First-principles data

With revPBE+D3, we obtain for zincite (ZnO) a mean atomic volume of 12.4 Å3/atom. As measured, ZnO (P63mc) has a volume of 11.90 Å³/atom (293 K, diffraction).
Calculations on Ga<sub>2</sub>In<sub>3</sub>BN<sub>6</sub> (Cm) with PET-OMat-S (machine-learned potential) yield a mean atomic volume of 12.7 Å3/atom.